DFT results

* rhombohedral Fe1 Mn1 O3 (R3c), at 3 GPa: PET-OMat-S (machine-learned potential) cell volume per atom 10.5 Å³ per atom
* CsCl-type cesium bromide, +1.2% (110) biaxial strain: DFT (LDA) cell volume per atom 36.6 Å³ per atom
* 2H graphite (carbon), +2% (0001) biaxial strain: rev-vdW-DF2 cell volume per atom 9.1 Å³ per atom [experiment: unstrained C (P63/mmc): volume 8.82 Å³/atom (diffraction)]
* tetragonal Al3 As2 Sb1 (I-4m2): PBE+D3 cell volume per atom 25.3 Å³ per atom
* monoclinic Mo1 Nb1 Si6 Ti1 (P2), +2.4% (001) biaxial strain: DFT (PBEsol) cell volume per atom 14.3 Å³ per atom
* rhombohedral ordered ScGa0.5Al0.5O3 (R3): MACE-MPA-0 (machine-learned potential) cell volume per atom 10.7 Å³ per atom
* hcp Y (P63/mmc): PET-OMat-S (machine-learned potential) cell volume per atom 32.9 Å³ per atom [experiment: volume 33.18 Å³/atom (diffraction)]
* rhombohedral C2 Hf5 N3 (R-3m): SevenNet-l3i5 (machine-learned potential) cell volume per atom 12.1 Å³ per atom
* orthorhombic ordered Ga0.5Al0.5As (Ima2): PET-MAD-S 1.6 (machine-learned potential) cell volume per atom 22.9 Å³ per atom
* trigonal Al3 As1 N1 P1 (P3m1): DFT (PBE) cell volume per atom 18.0 Å³ per atom
* monoclinic ordered InTe0.5Se0.25S0.25 (Cm), -2.25% (100) biaxial strain: DFT (PBE) cell volume per atom 30.4 Å³ per atom
* Mg4ZnO5 (I4/m), -2% biaxial strain in the (001) plane: DFT (PBEsol) cell volume per atom 9.2 Å³ per atom
* 3C-SiC (F-43m), +1.5% biaxial strain in the (110) plane: DFT (PBEsol) cell volume per atom 10.6 Å³ per atom [experiment: unstrained SiC (F-43m): volume 10.35 Å³/atom (diffraction)]
* orthorhombic ordered Sn0.125Si0.875 (Amm2): CHGNet 0.3.0 (machine-learned potential) cell volume per atom 22.2 Å³ per atom
* Zn2FeSi (Fm-3m): DFT (LDA) (remark: not the ground state; doubtful) cell volume per atom 12.3 Å³ per atom
* orthorhombic Al1 Li1 P2 Pb1 (Pmmm): DFT (PBEsol) cell volume per atom 23.7 Å³ per atom
* B2 nickel monoaluminide (Pm-3m): DFT (PBEsol) cell volume per atom 11.7 Å³ per atom [experiment: volume 11.96 Å³/atom (diffraction)]
* beta′-molybdenum trioxide: rVV10 cell volume per atom 13.4 Å³ per atom [experiment: volume 13.18 Å³/atom (diffraction)]
* cubic ordered HgSe0.75S0.25 (P-43m), +1.2% (001) biaxial strain: PET-MAD-S 1.6+D3(BJ) (machine-learned potential) cell volume per atom 28.5 Å³ per atom
* hexagonal Ge2 Pt6 Si1 (P-6), -2.4% (11-20) biaxial strain: DFT (PBEsol) cell volume per atom 14.9 Å³ per atom
* tetragonal Cl1 Ni1 P1 Zn1 (I-4m2), at 1.5 GPa: DFT (PBE) cell volume per atom 16.8 Å³ per atom
* trigonal Ge2 Sc2 Te5 (P-3m1), P-3m1 configuration, 14% heteroatomic pairs: rev-vdW-DF2 cell volume per atom 28.6 Å³ per atom
* 3R-LaCuO2, -0.75% (0001) biaxial strain: DFT (r2SCAN) cell volume per atom 17.9 Å³ per atom [experiment: unstrained LaCuO2 (R-3m): volume 18.10 Å³/atom (diffraction)]
* tetragonal H4 Hf1 V2 (I41/a), -1% (001) biaxial strain: PET-OMat-S (machine-learned potential) cell volume per atom 8.1 Å³ per atom